{"formula": "Ti2SiGe", "sg": "Pmma", "xc": "PET-MAD-S 1.6 (machine-learned potential)", "remark": "doubtful: it relaxed to a cell whose proportions differ from the given one's by over 8%; without LO-TO splitting", "top optical phonon [cm-1]": 412}
{"formula": "lead tin hafnium oxide (PbSnHf2O6)", "sg": "P4/mmm", "case": "at 6 GPa", "xc": "GGA-PBE", "volume [Å³/atom]": 13.6}
{"formula": "rock salt AlAs", "sg": "Fm-3m", "case": "+1.5% equibiaxial strain in (001)", "xc": "GFN1-xTB (tight binding)", "energy relative to the unstrained cell [meV/atom]": 5.311, "mean in-plane stress, positive in tension [GPa]": 3.045}
{"formula": "potassium lanthanum zirconium oxide (KLaZr2O6)", "sg": "Fm-3m", "xc": "vdW-DF-C09", "remark": "doubtful: it includes the strain energy of another functional's geometry", "energy of formation [eV/atom]": -3.38}
{"formula": "scandium indium nitride (Sc4InN5)", "sg": "I4/mmm", "case": "+0.75% equibiaxial strain in (001)", "xc": "GGA-PBE", "lattice constant a [Å]": 3.242, "lattice constant c [Å]": 22.79, "density [g/cm³]": 5.056, "mean distance to the nearest neighbour [Å]": 2.240, "shortest distance from Sc to its first shell of neighbours [Å]": 2.208, "longest distance from Sc to its first shell of neighbours [Å]": 2.326}
{"formula": "sodium lithium oxide (NaLi7O4)", "sg": "Cm", "xc": "GGA-PBE", "volume [Å³/atom]": 9.5}
{"formula": "beryllium gallium oxide (BeGa2O4)", "sg": "P21/m", "xc": "WC", "volume [Å³/atom]": 11.4}
{"formula": "δ3-MoN", "xc": "SevenNet-0 (machine-learned potential)", "volume [Å³/atom]": 10.2, "observed": "volume = 10.01 Å³/atom (diffraction)"}
{"formula": "cadmium zinc arsenide (CdZnAs4)", "sg": "F222", "xc": "GGA-PBE", "bulk modulus [GPa]": 41}
{"formula": "1T-TiSe2", "sg": "P-3m1", "xc": "r2SCAN+D3(BJ)", "lowest optical phonon at the zone centre (negative if imaginary) [cm⁻¹]": 145.7}
{"formula": "GaAl2B3N6", "sg": "Cm", "case": "+3% strain along [100], no Poisson relaxation", "xc": "SevenNet-0+D3(BJ) (machine-learned potential)", "energy relative to the unstrained cell [meV/atom]": 9.450, "uniaxial stress, positive in tension [GPa]": 11.55}
{"formula": "CeNiGa intermetallic", "sg": "P-62m", "xc": "PET-OMat-S (machine-learned potential)", "volume [Å³/atom]": 18.4}
{"formula": "Hf3Zr4C2N5", "sg": "I4mm", "case": "+0.8% biaxial strain in the (001) plane", "xc": "PET-MAD-S 1.6 (machine-learned potential)", "volume [Å³/atom]": 12.4}
{"formula": "wurtzite ZnSe", "sg": "P63mc", "xc": "PBE0@PBE", "calculated smallest direct gap [eV]": 3.286, "observed": "band gap = 2.8 eV (wurtzite)"}
{"formula": "zirconium titanium oxide (ZrTiO4)", "sg": "I-4m2", "case": "-1.2% strain applied along the [110] axis", "xc": "GGA-PBEsol", "calculated smallest direct gap [eV]": 2.565, "observed": "unstrained ZrTiO4 (alloy, Pbcn): band gap = 3.65 eV (diffuse reflectance at room temperature)"}
{"formula": "Ge5Si", "sg": "Imm2", "case": "+1.5% biaxial strain in the (001) plane, other dimensions held", "xc": "GGA-PBEsol", "lowest optical phonon at the zone centre (negative if imaginary) [cm⁻¹]": 77.88}
{"formula": "HgZn3S4", "sg": "P3m1", "case": "-0.75% biaxial strain in the (0001) plane", "xc": "PET-OMat-S (machine-learned potential)", "volume [Å³/atom]": 21.5}
{"formula": "NaLaHf2O6", "sg": "Amm2", "case": "at 6 GPa", "xc": "GGA-PBE", "hole mass (harmonic mean over directions) [m_e]": 1.408}
{"formula": "Ca2H2ClBr", "sg": "P4mm", "xc": "optB88-vdW", "elastic constant C13 [GPa]": 30.46, "elastic constant C33 [GPa]": 35.94, "elastic constant C44 [GPa]": 31.23}
{"formula": "AlSbSeTe2", "sg": "R3m", "xc": "rev-vdW-DF2", "volume [Å³/atom]": 27.9}
{"formula": "tin hafnium oxide (SnHfO3)", "sg": "R-3", "case": "-3% equibiaxial strain in (0001)", "xc": "r2SCAN+rVV10", "mean electron mass [m_e]": 0.97}
{"formula": "scandium indium nitride (Sc3InN4)", "sg": "R-3m", "case": "+0.8% equibiaxial strain in (0001)", "xc": "PET-MAD-S 1.6 (machine-learned potential)", "energy relative to the unstrained cell [meV/atom]": 2.107, "mean in-plane stress, positive in tension [GPa]": 3.587}
{"formula": "In4Ga3P2As5", "sg": "R3m", "case": "-1.2% biaxial strain in the (0001) plane", "xc": "GGA-PBE", "lattice constant a [Å]": 4.144, "lattice constant c [Å]": 72.76, "density [g/cm³]": 5.086, "mean distance to the nearest neighbour [Å]": 2.527, "shortest distance from Ga to its first shell of neighbours [Å]": 2.479, "longest distance from Ga to its first shell of neighbours [Å]": 2.523}
{"formula": "InP3O9", "sg": "Cc", "case": "+1.6% biaxial strain in the (001) plane, other dimensions held", "xc": "PBE+D3(BJ)", "mean electron mass [m_e]": 0.64}